{"compound": "CaMgZnAl", "space_group": "F-43m", "system": "at 4.5 GPa", "method": "HSE", "electronic density of states near the Fermi level (within about 0.2 eV) [states/eV per atom]": 0.255, "⟨v_F⟩ [10⁵ m/s]": 10.60}
{"compound": "Pd5AuCu2", "space_group": "I4/mmm", "method": "rev-vdW-DF2", "electronic density of states near the Fermi level (within about 0.2 eV) [states/eV per atom]": 0.892}
{"compound": "RuNi2Cu", "space_group": "P-6m2", "system": "-0.75% uniaxial strain along [1-100]", "method": "HISS", "electronic density of states near the Fermi level (within about 0.2 eV) [states/eV per atom]": 0.572, "⟨v_F⟩ [10⁵ m/s]": 5.457}
{"compound": "Zr2PdCu2", "space_group": "I4/mmm", "method": "r²SCAN", "electronic density of states near the Fermi level (within about 0.2 eV) [states/eV per atom]": 0.876, "Voigt–Reuss–Hill shear modulus [GPa]": 18.30, "Young's modulus (Voigt–Reuss–Hill average) [GPa]": 52.51, "second-order elastic constant C11 [GPa]": 131.0, "second-order elastic constant C12 [GPa]": 130.0, "second-order elastic constant C13 [GPa]": 137.9}
{"compound": "Ag5InGe", "space_group": "P4/mmm", "method": "SCAN", "electronic density of states near the Fermi level (within about 0.2 eV) [states/eV per atom]": 0.342}
{"compound": "MgZrNi2", "space_group": "Fm-3m", "system": "+1.5% shear strain between [001] and [110]", "method": "HSE", "electronic density of states near the Fermi level (within about 0.2 eV) [states/eV per atom]": 0.535, "⟨v_F⟩ [10⁵ m/s]": 6.197, "E_strain [meV per atom]": 0.564, "σ_shear [GPa]": 0.854}
{"compound": "ZrPd6Sb", "space_group": "P4/mmm", "method": "TASK", "electronic density of states near the Fermi level (within about 0.2 eV) [states/eV per atom]": 0.436}
{"compound": "WGe2", "space_group": "I4/mmm", "system": "+1% biaxial strain in the (001) plane", "method": "GGA-PBEsol", "electronic density of states near the Fermi level (within about 0.2 eV) [states/eV per atom]": 0.274, "⟨v_F⟩ [10⁵ m/s]": 4.416, "E_strain [meV per atom]": 3.845, "mean in-plane stress (negative in compression) [GPa]": 4.117}
{"compound": "ZrPt2", "space_group": "Immm", "method": "r²SCAN", "electronic density of states near the Fermi level (within about 0.2 eV) [states/eV per atom]": 0.502, "⟨v_F⟩ [10⁵ m/s]": 4.125}
{"compound": "Ti4ZrN4", "space_group": "I4/m", "system": "on the lattice of Hf4ZrN4", "method": "HSE", "electronic density of states near the Fermi level (within about 0.2 eV) [states/eV per atom]": 0.434}
{"compound": "In", "space_group": "I4/mmm", "system": "+1.5% biaxial strain in the (100) plane", "method": "r²SCAN", "electronic density of states near the Fermi level (within about 0.2 eV) [states/eV per atom]": 0.404, "⟨v_F⟩ [10⁵ m/s]": 16.41, "direction-averaged Drude plasma frequency [eV]": 10.51, "(ρλ)_avg over directions [10⁻¹⁶ Ω m²]": 7.458, "mean in-plane stress (negative in compression) [GPa]": 1.027, "measured": "unstrained In (I4/mmm): plasma energy = 10.9 eV (unrestricted Drude plus two-Lorentz fit)"}
{"compound": "Zr6AuGa", "space_group": "Pm-3", "method": "r²SCAN", "electronic density of states near the Fermi level (within about 0.2 eV) [states/eV per atom]": 0.885}